When a neutral boron monovacancy (site 3 of 5) in B5NP4 in Cm (30-atom simulation cell, with respect to the elemental phases) is calculated with PBE+D3(BJ) (remark: doubtful: it includes the strain energy of another functional's geometry), the formation enthalpy is 2.0 eV.
We ran DFT (PBE) on HfGa2-type TiAl2 and found that its DOS within ~0.4 eV of EF is 0.446 states/eV per atom.
When cubic BAs in F-43m is calculated with PET-MAD-S 1.6 (machine-learned potential), the volume is 14 A^3/atom. In experiments on it, the volume is 13.63 Å³/atom (diffraction).
We ran r2SCAN meta-GGA on the (1 0 0) surface of iron diboride in Pnma (t_film = 9.6 Å) and found that its average nearest-neighbor distance is 1.798 angstrom, its separation of the film's two opposite outermost atomic planes is 8.360 angstrom and its shortest interatomic distance d_min is 1.651 angstrom.